DFT results

Experimentally, Ga3AlN4 (alloy, P63mc) has a band gap of 3.95 eV (film, 106 nm, 300 K, spectroscopic ellipsometry). We ran GW (G₀W₀@PBE) on Ga3AlN4 [Pm] and found that its theoretical minimum direct energy gap is 3.413 eV. We ran HSE06 on Na4FeO3 [Cc] (without spin polarization) and found that its theoretical minimum direct energy gap is 2.359 eV. We ran PBE0@PBE on InGaSSe [Pm] ([100] axis strained uniaxially by +0.75%) and found that its theoretical minimum direct energy gap is 2.040 eV. When Si3Ge2Sn [P3m1] is calculated with PBEsol0, the theoretical minimum direct energy gap is 1.253 eV. In experiments on unstrained Si3N4 (P31c), the optical gap is 5.6 eV (powder, diffuse reflectance edge). We ran PBEsol on alpha-silicon nitride ([11-20] axis strained uniaxially by -1.5%) and found that its theoretical minimum direct energy gap is 4.660 eV. We ran revTPSS on MgCu2SiSe4 [Pmn21] (uniaxial ε_[100] = -4.5%, ε_⊥ = 0) and found that its theoretical minimum direct energy gap is 1.229 eV. We ran HSE06@PBE on Al2AsSb [R3m] (+3.6% shear strain between [0001] and [1-100]) and found that its theoretical minimum direct energy gap is 1.059 eV. We ran r2SCAN on MgGeNP [P3m1] and found that its theoretical minimum direct energy gap is 2.435 eV.